Simulation summary

PET-OMat-S (machine-learned potential) run on Mn6IrFeN2 (Fm-3m), -2.4% biaxial strain parallel to (001) finished: E(ε) − E(0) = 13.78 meV per atom, average of the two in-plane principal stresses (tension taken as positive) = -9.539 GPa
EAM (force field) run on Fe3Pt6Ni2Ag (C2/m), (010) biaxial strain, ε∥ = +2.4%, ε⊥ = 0 finished: E(ε) − E(0) = 22.03 meV per atom, average of the two in-plane principal stresses (tension taken as positive) = 10.63 GPa
GFN1-xTB (tight binding) run on Si2CGe (Pmn21), -2.25% biaxial strain parallel to (001) finished: density of states within about 0.2 eV of the Fermi energy = 0.082 states/eV per atom, E(ε) − E(0) = 9.759 meV per atom, average of the two in-plane principal stresses (tension taken as positive) = -4.368 GPa
r2SCAN run on BaCu2Se2 (I4/mmm) finished: Voigt–Reuss–Hill shear modulus = 21.05 GPa, E_VRH = 56.70 GPa, stiffness matrix element C11 = 117.8 GPa, stiffness matrix element C12 = 22.00 GPa, stiffness matrix element C13 = 43.74 GPa
r2SCAN+rVV10 run on Ge3SnZr2O9 (Cmmm), under an applied pressure of 12 GPa (remark: doubtful) finished: orientationally averaged effective hole mass (harmonic average) = 1.426 m_0
r2SCAN run on Sr2Cu3O4Br2 (I4/mmm), +0.5% [001] uniaxial strain finished: density of states within about 0.4 eV of the Fermi energy = 0.178 states/eV per atom, spin polarisation in the vicinity of the Fermi level = 15.06 %, maximum local spin moment = 0.623 Bohr magnetons
LDA run on AlN (Fm-3m) finished: K0 = 275 GPa; vs measured: bulk modulus 295 GPa (powder, diamond anvil cell equation of state)
HSEsol run on Zr11VO24 (Pmm2), +2% biaxial strain parallel to (001) finished: total magnetic moment per atom = 0.03 μB/atom